{"formula": "Ga2Zn3O6", "sg": "R3m", "xc": "SevenNet-l3i5 (machine-learned potential)", "elastic constant C44 [GPa]": 44.54, "Poisson's ratio (Hill average)": 0.369, "longitudinal speed of sound in a polycrystal [km/s]": 6.178, "transverse speed of sound in a polycrystal [km/s]": 2.817, "elastic Debye temperature [K]": 418.1}
{"formula": "InBNP", "sg": "P3m1", "xc": "DFT-PBEsol", "remark": "doubtful", "elastic constant C44 [GPa]": 48.72, "Poisson's ratio (Hill average)": 0.266, "longitudinal speed of sound in a polycrystal [km/s]": 6.773, "transverse speed of sound in a polycrystal [km/s]": 3.825, "elastic Debye temperature [K]": 529.2}
{"formula": "HfCa4O6", "sg": "R-3c", "xc": "SevenNet-0 (machine-learned potential)", "elastic constant C44 [GPa]": 41.58, "Poisson's ratio (Hill average)": 0.310, "longitudinal speed of sound in a polycrystal [km/s]": 5.389, "transverse speed of sound in a polycrystal [km/s]": 2.827, "elastic Debye temperature [K]": 390.5}
{"formula": "AlIn2NSb2", "sg": "I-4m2", "xc": "PET-OMAD-S (machine-learned potential)", "elastic constant C44 [GPa]": 29.99, "Poisson's ratio (Hill average)": 0.337, "Vickers hardness (empirical estimate) [GPa]": 3.521, "longitudinal speed of sound in a polycrystal [km/s]": 4.097, "transverse speed of sound in a polycrystal [km/s]": 2.034, "elastic Debye temperature [K]": 231.7}
{"formula": "NiInSn", "sg": "F-43m", "xc": "DFT-PBEsol", "elastic constant C44 [GPa]": 40.15, "Poisson's ratio (Hill average)": 0.299, "longitudinal speed of sound in a polycrystal [km/s]": 4.251, "transverse speed of sound in a polycrystal [km/s]": 2.275, "elastic Debye temperature [K]": 282.0}
{"formula": "SnPbSe2", "sg": "R-3m", "case": "on the lattice of PbSnS2", "xc": "PET-OMat-S (machine-learned potential)", "elastic constant C44 [GPa]": 58.10}
{"formula": "fluorite titanium dioxide", "sg": "Fm-3m", "xc": "DFT-PBE", "elastic constant C44 [GPa]": 28.65, "Poisson's ratio (Hill average)": 0.350, "experiment": "TiO2 (rutile, P42/mnm): Poisson's ratio 0.29"}
{"formula": "face-centered cubic aluminum", "xc": "DFT-PBE", "elastic constant C44 [GPa]": 35.05, "Poisson's ratio (Hill average)": 0.327, "longitudinal speed of sound in a polycrystal [km/s]": 6.657, "transverse speed of sound in a polycrystal [km/s]": 3.372, "elastic Debye temperature [K]": 442.9, "experiment": "C44 28.5 GPa (fcc), Poisson's ratio 0.346 (300 K), longitudinal speed of sound 6.42 km/s (polycrystal, 295 K), transverse speed of sound 3.04 km/s (approximate), Debye temperature 390 K (fcc, calorimetric)"}
{"formula": "Bi2InGaO6", "sg": "P-6m2", "xc": "SevenNet-0 (machine-learned potential)", "elastic constant C44 [GPa]": 61.80}
{"formula": "rock salt vanadium carbide", "xc": "WC", "elastic constant C44 [GPa]": 197.2, "Poisson's ratio (Hill average)": 0.218, "longitudinal speed of sound in a polycrystal [km/s]": 10.27, "transverse speed of sound in a polycrystal [km/s]": 6.162, "elastic Debye temperature [K]": 983.9, "experiment": "Poisson's ratio 0.22 (cubic)"}
{"formula": "ZnCd5S5Se", "sg": "P31m", "xc": "Stillinger-Weber (force field)", "elastic constant C44 [GPa]": 37.33, "Poisson's ratio (Hill average)": 0.243, "longitudinal speed of sound in a polycrystal [km/s]": 4.873, "transverse speed of sound in a polycrystal [km/s]": 2.841, "elastic Debye temperature [K]": 323.3}
{"formula": "AgMgP", "sg": "P-62m", "xc": "DFT (LDA)", "elastic constant C44 [GPa]": 17.45}
{"formula": "tungsten phosphide", "sg": "I41md", "xc": "DFT-PBE", "remark": "doubtful: differences from other cells or methods may come from unequal k-meshes, smearings or other settings", "elastic constant C44 [GPa]": 112.1, "Poisson's ratio (Hill average)": 0.286, "longitudinal speed of sound in a polycrystal [km/s]": 5.741, "transverse speed of sound in a polycrystal [km/s]": 3.142, "elastic Debye temperature [K]": 426.6, "experiment": "WP (Pnma): Debye temperature 472 K (single crystal, calorimetric, low-temperature specific heat)"}
{"formula": "Ni9PtFe2", "sg": "P4/mmm", "xc": "EAM (force field)", "elastic constant C44 [GPa]": 116.6, "Poisson's ratio (Hill average)": 0.323, "longitudinal speed of sound in a polycrystal [km/s]": 5.109, "transverse speed of sound in a polycrystal [km/s]": 2.613, "elastic Debye temperature [K]": 390.0}
{"formula": "ordered In1.5Ga0.5AsBi", "sg": "R3m", "xc": "PET-OMAD-S (machine-learned potential)", "elastic constant C44 [GPa]": 16.51}
{"formula": "ordered CdSe0.8Te0.2", "sg": "I-4m2", "xc": "Stillinger-Weber (force field)", "elastic constant C44 [GPa]": 32.53, "Poisson's ratio (Hill average)": 0.268, "longitudinal speed of sound in a polycrystal [km/s]": 3.885, "transverse speed of sound in a polycrystal [km/s]": 2.189, "elastic Debye temperature [K]": 236.3}
{"formula": "ordered Hg0.875Zn0.125Se0.375Te0.625", "sg": "R3m", "xc": "PET-OMAD-S (machine-learned potential)", "elastic constant C44 [GPa]": 11.20, "Poisson's ratio (Hill average)": 0.368, "longitudinal speed of sound in a polycrystal [km/s]": 2.827, "transverse speed of sound in a polycrystal [km/s]": 1.293, "elastic Debye temperature [K]": 137.3}
{"formula": "YSc6N7", "sg": "R-3m", "xc": "PET-OMAD-S+D3(BJ) (machine-learned potential)", "elastic constant C44 [GPa]": 171.4, "Poisson's ratio (Hill average)": 0.171, "longitudinal speed of sound in a polycrystal [km/s]": 9.375, "transverse speed of sound in a polycrystal [km/s]": 5.904, "elastic Debye temperature [K]": 862.5}
{"formula": "B4N3P", "sg": "P-43m", "xc": "DFT-r2SCAN", "elastic constant C44 [GPa]": 309.5, "Poisson's ratio (Hill average)": 0.140, "Vickers hardness (empirical estimate) [GPa]": 41.52, "longitudinal speed of sound in a polycrystal [km/s]": 14.13, "transverse speed of sound in a polycrystal [km/s]": 9.142, "elastic Debye temperature [K]": 1537}
{"formula": "SrLaCu10", "sg": "P6/mmm", "xc": "SevenNet-0 (machine-learned potential)", "elastic constant C44 [GPa]": 33.74}
{"formula": "SnSi5", "sg": "P3m1", "xc": "DFT (LDA)", "elastic constant C44 [GPa]": 48.79}
{"formula": "ordered HgSe0.5Te0.5", "sg": "P3m1", "xc": "DFT-PBE", "remark": "doubtful", "elastic constant C44 [GPa]": 10.32, "Poisson's ratio (Hill average)": 0.356, "longitudinal speed of sound in a polycrystal [km/s]": 2.670, "transverse speed of sound in a polycrystal [km/s]": 1.264, "elastic Debye temperature [K]": 130.4}
{"formula": "ordered AlP0.25As0.5Sb0.25", "sg": "P3m1", "xc": "MACE-MPA-0+D3(BJ) (machine-learned potential)", "elastic constant C44 [GPa]": 30.12, "Poisson's ratio (Hill average)": 0.324, "Vickers hardness (empirical estimate) [GPa]": 5.028, "longitudinal speed of sound in a polycrystal [km/s]": 5.930, "transverse speed of sound in a polycrystal [km/s]": 3.024, "elastic Debye temperature [K]": 352.7}
{"formula": "ordered In0.5Ga0.5As", "sg": "P3m1", "xc": "DFT-PBE", "remark": "doubtful", "elastic constant C44 [GPa]": 24.73, "Poisson's ratio (Hill average)": 0.270, "Vickers hardness (empirical estimate) [GPa]": 4.146, "longitudinal speed of sound in a polycrystal [km/s]": 4.093, "transverse speed of sound in a polycrystal [km/s]": 2.298, "elastic Debye temperature [K]": 254.7}